{"formula": "tetragonal SrTiO3", "sg": "I4/mcm", "observed": "volume 11.84 Å³/atom (diffraction)", "xc": "DFT (PBE)", "volume [Å³/atom]": 12.2}
{"formula": "Fe3MnPtNi", "sg": "P4mm", "xc": "r2SCAN meta-GGA", "net moment [μB/atom]": 2.08}
{"formula": "GeSi9", "sg": "I-4m2", "xc": "GFN1-xTB (tight binding)", "computed widest gap near the Fermi level [eV]": 0.456, "computed gap between filled and empty levels [eV]": 0.456}
{"formula": "TaNbN2", "sg": "Imm2", "case": "neutral N(i) center, supercell of 32 atoms", "xc": "DFT (PBE)", "largest shift of a host atom [Å]": 0.635}
{"formula": "ZnInGaTe4", "sg": "I-4", "xc": "PET-OMAD-S (machine-learned potential)", "volume [Å³/atom]": 31.0}
{"formula": "CdHfO3(11-20) surface", "sg": "R3c", "case": "8.3-Å-thick slab", "xc": "MACE-MPA-0 (machine-learned potential)", "surface energy [J/m2]": 1.13}
{"formula": "gamma-MgH2", "case": "neutral v(H) center, supercell of 24 atoms", "xc": "DFT (PBE)", "net spin moment of the cell [μB]": 0.999, "largest spin moment on one atom [μB]": 0.044}
{"formula": "Pb3S2Se", "sg": "P-1", "case": "neutral Se(S) center (site 3 of 3), supercell of 36 atoms", "xc": "DFT-LDA", "computed widest gap near the Fermi level [eV]": 0.245, "computed gap between filled and empty levels [eV]": 0.245}